ordered Mg₀.₅Cd₀.₂₅Zn₀.₂₅O (space group P4̄m2) / r²SCAN / calculated smallest direct gap: 1.822 eV
Tl2PdClBr3 (space group Amm2) / r²SCAN / formation energy: -0.9 eV per atom
In3Al2SbSe6 (space group C2/m) / HSE12s / calculated band gap: 0.2 eV
Ca₂SbH (space group P4/nmm) / GGA-PBEsol / mean electron effective mass: 0.48 electron masses
Li2Ca2BrCl5 (space group P1) / SevenNet-0 (machine-learned potential) / transverse speed of sound in a polycrystal: 1.965 km/s / elastic Debye temperature: 222.4 K
KHI₂ (space group I4/mcm), +1.5% equibiaxial strain in (001) / HSE / calculated smallest direct gap: 4.660 eV / energy relative to the unstrained cell: 1.138 meV/atom / mean in-plane stress, positive in tension: 0.366 GPa
cesium hexafluoroosmate(V) (space group R3̄), uniaxially strained by +1.5% along [11̄00] / HSE / calculated band gap: 3.7 eV
Ba₂AgAs (space group Fm3̄m) / r²SCAN / calculated band gap: 0.5 eV
ilmenite-type zinc metasilicate / HSE03 / calculated band gap: 5.7 eV
hcp potassium (space group P6₃/mmc) / GGA-PBEsol / lowest optical phonon at the zone centre (negative if imaginary): 30.21 cm⁻¹
GeBi4Te7 (space group P-3m1), -3% biaxial strain in the (0001) plane / r2SCAN+rVV10 / calculated band gap: 0.7 eV [expt.: unstrained GeBi4Te7 (P-3m1): band gap 0.21 eV (powder, temperature dependence of resistivity in the intrinsic region)]
cadmium cyanamide (space group R3̄m) / r²SCAN / lowest optical phonon at the zone centre (negative if imaginary): 197.2 cm⁻¹ / lattice thermal conductivity across the c axis at 300 K: 6.542 W/(m K)
Ba₂PtH₄ (space group I4/mmm) / r²SCAN / lowest optical phonon at the zone centre (negative if imaginary): 60.85 cm⁻¹
SnGe3O8 (space group C2/m) / rigid-ion Morse (force field) / volume: 10 Å³ per atom
KRb₂Sc₃Te₆ (space group Cm) / HSE (remark: doubtful: it includes the strain energy of another functional's geometry) / energy of mixing from RbScTe2 and KScTe2 in the R3m structure: 1.909 meV/atom
ordered SrMnSn₀.₇₅Ge₀.₂₅ (space group I4mm) / LDA (remark: not the ground state) / density of states within about 0.4 eV of the Fermi level: 0.980 states/eV per atom / spin polarisation near the Fermi level: -21.52 % / largest spin moment on one atom: 3.188 μB
FrK2F3 (space group P-3m1), +2.4% uniaxial strain along [0001] / SG4 / static dielectric constant: 9
Al₄AuCu (space group I422) / PET-MAD-S 1.6 (machine-learned potential) / elastic constant C44: 21.56 GPa / Poisson's ratio (Hill average): 0.366 / longitudinal speed of sound in a polycrystal: 5.040 km/s / transverse speed of sound in a polycrystal: 2.319 km/s / elastic Debye temperature: 309.4 K
Ni₆InSn₅ (space group R32) / GGA-PBEsol / formation energy: -0.3 eV per atom
Mg2Pb3 (space group R-3m) / HISS / volume: 27 Å³ per atom
In₄Al₂PSb₅ (space group P3m1), -1.5% equibiaxial strain in (0001) / r²SCAN (remark: without LO-TO splitting) / highest zone-center phonon frequency: 339 cm⁻¹
B2PAs (space group P-4m2), at 4 GPa / LDA / volume: 12 Å³ per atom
Ba₂C (space group P4/nmm) / HSE / calculated band gap: 0.0 eV
La₂AuZnAg₂ (space group Cm) / r²SCAN / volume: 24 Å³ per atom